Calculated properties

Formula	Space group	System	Method	Remark	Result	experiment
MgHgTe2	Fd-3m	-	DFT-r2SCAN	-	ΔE$_{f}$ -0.44 eV/atom	-
LiMgF$_{2}$	P4/mmm	at 10 GPa	PET-OMAD-S (machine-learned potential)	-	single-crystal elastic constant C44 8.60 GPa; Hill-averaged Poisson ratio 0.364	-
HfMoS$_{4}$	P$\bar{6}$m2	-	revTPSS	doubtful	DOS within ~0.2 eV of E$_{F}$ 0.150 states/eV per atom	-
Ta$_{2}$Mo$_{2}$O$_{11}$	R$\bar{3}$m	[11$\bar{2}$0] axis strained by +2.25%, remaining dimensions unchanged	PET-OMat-S+D3(BJ) (machine-learned potential)	-	total energy per atom referenced to zero strain 3.752 meV/atom; longitudinal stress in uniaxial tension (+) or compression (−) 3.381 GPa	-
silver chromium disulfide	R3m	-	DFT-PBEsol	-	effective mass of electrons 0.65 m0	-
NbWCrSi$_{6}$	I4mm	-	PET-OMat-S (machine-learned potential)	-	lowest optical phonon frequency at Γ (imaginary shown as negative) 119.3 1/cm	-
lanthanum aluminate	R$\bar{3}$	at 4.5 GPa	PET-MAD-S 1.6+D3(BJ) (machine-learned potential)	-	average volume per atom 11.9 Å^3/atom	LaAlO3 (Pm-3m) at ambient pressure: volume = 11.08 Å³/atom (diffraction)
Mg2Co3O5	I-4m2	-	TPSS	doubtful: it includes the strain energy of another functional's geometry	ΔE$_{f}$ -1.45 eV/atom	-